Calculated properties

When GeO2 (Pa-3) (at 3 GPa) is calculated with CHGNet 0.3.0+D3(BJ) (machine-learned potential), the volume per atom is 8.8 Å3/atom. In the lab, GeO2 (P42/mnm) at ambient pressure shows a volume of 9.23 Å³/atom (diffraction).

We ran PBEsol on NiNb2O6 (P-1) and found that its highest spin moment of any atom is 1.487 μ_B.

When NaAgCl2 (Amm2, no. 38) is calculated with HSE06@PBE, the calculated lowest direct bandgap is 3.648 eV.

We ran HSE06@PBE on Ba6SiGeO10 (I-42m) (+1% biaxial strain in the (110) plane) and found that its calculated E_gap is 4.87 eV.

We ran r2SCAN on LiPdZn2 (Fm-3m) (at 5 GPa) and found that its stiffness matrix element C44 is 79.43 GPa and its ν (Hill average) is 0.384.

When ZrTa2Fe (P4/mmm, no. 123) is calculated with PBE, the magnetization M is 0.16 μB/atom.

We ran revPBE on A15 trichromium silicide and found that its near-Fermi-level density of states (DOS, window half-width ≈ 0.2 eV) is 0.702 states/eV per atom.

When PbMgSSe (R3m, no. 160) is calculated with BLYP, the orientationally averaged effective hole mass (harmonic average) is 1.140 m₀.

When Mg2Zn3O5 (Imm2, no. 44) (+2% uniaxial deformation along [100], cell otherwise fixed) is calculated with PBEsol, the orientationally averaged effective hole mass (harmonic average) is 1.257 m₀, the strain energy per atom is 2.873 meV/atom and the uniaxial stress (+ tensile, − compressive) is 4.152 GPa.

We ran optB88-vdW on a sheet of ZrTiSn2S8 (+2% biaxial strain in its plane) and found that its valence band maximum below the vacuum level is 7.00 eV.

When La3Mn3Al2C2 (P-4m2) is calculated with LDA, the magnetization M is 0.64 μB/atom.

We ran PET-OMAD-S (machine-learned potential) on In2Ag4Cl5Br (P3m1, no. 156) and found that its formation energy is -0.47 eV/atom.

We ran r²SCANh on wolframite-type ScTaO4 (P2/c) (+1.6% biaxial strain in the (100) plane) and found that its calculated E_gap is 5.41 eV.

We ran PBEsol on CsSnBr2I (Amm2, no. 38) and found that its lattice parameter along the a axis is 6.184 Å, its lattice constant b is 8.134 Å, its cell length c is 8.135 Å, its theoretical density is 4.370 g/cm³, its average nearest-neighbor distance ⟨d_NN⟩ is 3.156 Å and its minimum distance from Cs to its nearest neighbors is 4.066 Å.

We ran GFN1-xTB (tight binding) on Ga2Al2P3As (Cm, no. 8) (+1.5% uniaxial deformation along [001], cell otherwise fixed) and found that its strain energy per atom is 1.815 meV/atom and its uniaxial stress (+ tensile, − compressive) is 1.714 GPa.

We ran LDA on PbSi2C2Sn (P3m1, no. 156) (remark: doubtful) and found that its near-Fermi-level density of states (DOS, window half-width ≈ 0.4 eV) is 0.259 states/eV per atom.

When Pb2ScTaS6 (Pmma, no. 51) is calculated with LDA (remark: doubtful: it includes the strain energy of another functional's geometry), the formation energy is -1.04 eV/atom.

We ran PBE on SiZrO4 (I-4m2, no. 119) (-1.2% (001) biaxial strain) and found that its volume per atom is 11.5 Å3/atom. In the lab, unstrained SiZrO4 (I41/amd) shows a volume of 10.90 Å³/atom (diffraction).

When InGaNSb (Pmm2) is calculated with PET-OMat-S (machine-learned potential), the volume per atom is 22.1 Å3/atom.

We ran PET-OMat-S (machine-learned potential) on PtSnTa2Se8 (P3m1, no. 156) (remark: doubtful: it includes the strain energy of another functional's geometry) and found that its formation energy is -0.53 eV/atom.

We ran PET-OMAD-S (machine-learned potential) on YInAlAs3 (I4mm, no. 107) and found that its formation energy is -0.51 eV/atom.

We ran PBEsol on Ga2In2PSb3 (R3m, no. 160) and found that its theoretical density is 5.407 g/cm³, its average nearest-neighbor distance ⟨d_NN⟩ is 2.623 Å, its lattice parameter along the a axis is 4.352 Å, its cell length c is 42.99 Å and its average nearest-neighbor distance at the 4-coordinate In site is 2.732 Å.

When Co2Cu3 (R-3m, no. 166) ((0001) biaxial strain, ε_∥ = +3%, ε_⊥ = 0) is calculated with LDA, the near-Fermi-level density of states (DOS, window half-width ≈ 0.2 eV) is 1.002 states/eV per atom, the spin polarization near the Fermi level is -63.23 % and the highest spin moment of any atom is 1.508 μ_B.

When Mg3SiGe2N6 (P31m, no. 157) (P31m ordering, 33% unlike pairs) is calculated with PBEsol, the volume per atom is 11.6 Å3/atom.